Simulation summary

Task: estimate the r2SCAN+rVV10 result for CuAsS (Pmn21) (in the NiAsS lattice).
Answer: electronic density of states near the Fermi level (within about 0.2 eV) 0.363 states/eV per atom

Task: estimate the AM05 result for AlB2N3 (P3m1) (P = 4.5 GPa).
Answer: atomic volume 7.2 Å³ per atom

Q: What does DFT (PBEsol) give for MgGe4Se5 (C2/m)?
A: The formation energy is -0.43 eV atom⁻¹.

Task: estimate the DFT (PBEsol) result for Sc5Al3N8 (Immm).
Answer: atomic volume 10.2 Å³ per atom

Task: estimate the r2SCAN meta-GGA result for Cs2KOI (P4/mmm).
Answer: formation energy -1.43 eV atom⁻¹

Q: What does HSE06 hybrid DFT give for RhAg4 (I4/m)?
A: The Debye characteristic temperature from elastic data is 248.9 K.

Task: estimate the rVV10 result for ordered ScOI0.75Br0.25 (Cm).
Answer: conduction-band effective mass 1.77 m₀

Q: What does r2SCAN+D3(BJ) give for NbSnPtS6 (P3m1)?
A: The formation energy is -0.76 eV atom⁻¹.

Task: estimate the r2SCAN meta-GGA result for BeMg4Se5 (I-4).
Answer: atomic volume 24.2 Å³ per atom

Q: What does PET-OMAD-S (machine-learned potential) give for B3As2Sb (I-4m2) (-2% biaxial strain in the (001) plane)?
A: The strain energy per atom is 9.108 meV per atom and the ⟨σ∥⟩ (tension positive) is -5.029 GPa.

As measured, unstrained NbRh (P4/mmm) has a volume of 15.38 Å³/atom (diffraction).
Q: What does SCAN give for NbRh (P4/mmm) (+1.6% biaxial strain in the (100) plane)?
A: The atomic volume is 15.8 Å³ per atom.

Q: What does HSE06 hybrid DFT give for BeMgSn2P4 (I-42m)?
A: The atomic volume is 22.1 Å³ per atom.

Task: estimate the SG4 result for InGa2Se2 (Cm) (in the InGa2Te2 lattice).
Answer: calculated VBM–CBM gap 0.00 eV

Q: What does MACE-MPA-0 (machine-learned potential) give for Nb6C3N (R3)?
A: The elastic stiffness coefficient c44 is 118.1 GPa, the Poisson's ratio from the Hill-averaged bulk and shear moduli is 0.321, the longitudinal acoustic velocity (polycrystalline average) is 7.279 km s⁻¹, the transverse acoustic velocity vT in polycrystalline form is 3.740 km s⁻¹ and the Debye characteristic temperature from elastic data is 531.2 K.

Q: What does HISS give for Ca2RuNiGe2 (P-4m2) (remark: without LO-TO splitting)?
A: The maximum zone-center phonon frequency (no LO-TO splitting) is 269 cm⁻¹.

Task: estimate the r2SCAN meta-GGA result for Sr2GaNbO6 (Fm-3m).
Answer: formation energy -2.98 eV atom⁻¹

Task: estimate the MACE-MPA-0 (machine-learned potential) result for AgCu4Sn (F-43m).
Answer: bulk modulus K 90 GPa

Task: estimate the SevenNet-l3i5 (machine-learned potential) result for Ti3AlC (Pm-3m).
Answer: lowest zone-center optical phonon frequency (negative if imaginary) 179.2 cm⁻¹

Q: What does HSEsol give for Pd2Au8InSn (P-1)?
A: The atomic volume is 17.1 Å³ per atom.

Q: What does HSE06 hybrid DFT give for indium(I) selenide (P-3m1)?
A: The electronic density of states near the Fermi level (within about 0.2 eV) is 0.254 states/eV per atom and the mean magnitude of the group velocity on the Fermi surface is 8.393 10⁵ m/s.

Task: estimate the HSE06 hybrid DFT result for Sb2CrO2Te3 (I4/mmm).
Answer: net magnetization 0.37 μ_B/atom

Q: What does vdW-DF3-opt2 give for LiSb3O4Cl2 (Amm2)?
A: The calculated minimum direct energy gap is 2.565 eV.

Task: estimate the TM result for Cs3TlIn2O6 (C2/m).
Answer: calculated VBM–CBM gap 1.65 eV

Q: What does HSE06 hybrid DFT give for Sc2ZnGeO6 (R3) (applied [11-20]–[1-100] shear of +3.6%)?
A: The calculated minimum direct energy gap is 5.271 eV.

Task: estimate the r2SCAN+D3(BJ) result for Cs2ScAlTe4 (C2).
Answer: static k value 7.5

Task: estimate the HSE06 hybrid DFT result for Fr2CuAgO4 (Amm2) (+3% [100] uniaxial strain).
Answer: calculated minimum direct energy gap 3.008 eV, strain energy per atom 9.364 meV per atom and uniaxial stress σ (positive in tension) 4.066 GPa

Q: What does rev-vdW-DF2 give for SnSiGe2 (R3m) (+3% biaxial strain in the (0001) plane)?
A: The electronic density of states near the Fermi level (within about 0.2 eV) is 0.080 states/eV per atom, the strain energy per atom is 17.51 meV per atom and the ⟨σ∥⟩ (tension positive) is 3.457 GPa.

Task: estimate the r2SCAN-L result for Rh4Sn7Pb (P-43m).
Answer: atomic volume 22.1 Å³ per atom

Q: What does DFT (PBEsol) give for Ca6Se3TeS2 (C2/m)?
A: The transverse acoustic velocity vT in polycrystalline form is 3.067 km s⁻¹ and the Debye characteristic temperature from elastic data is 344.6 K.

Task: estimate the HSE06 hybrid DFT result for Na2AcYTe3S (Pm) (remark: doubtful: it includes the strain energy of another functional's geometry).
Answer: formation energy -1.64 eV atom⁻¹

Q: What does PET-OMAD-S (machine-learned potential) give for ordered Zr0.5Ti0.5PtSi (P-4m2)?
A: The lowest zone-center optical phonon frequency (negative if imaginary) is 98.59 cm⁻¹.

Task: estimate the HSE06 hybrid DFT result for Ta3Nb2Bi (Cmmm).
Answer: calculated VBM–CBM gap 0.00 eV